First-principles data

CsKPF6 [P3m1]
functional: SevenNet-0 (machine-learned potential)
remark: without LO-TO splitting
highest zone-center phonon frequency: 760 cm⁻¹

Ta2Al3Pb [Fmmm]
functional: OFR2
formation energy: 0.14 eV per atom

SnSSe [P2_1/m]
functional: evGW@r2SCAN
calculated band gap: 1.84 eV
observed: SnSSe (alloy, P-3m1): band gap 1.59 eV (nanostructure, diffuse reflectance)

orthorhombic osmium diboride, at 6 GPa
functional: DFT-r2SCAN
volume: 9.0 Å³ per atom
observed: OsB2 (Pmmn) at ambient pressure: volume 9.18 Å³/atom (diffraction)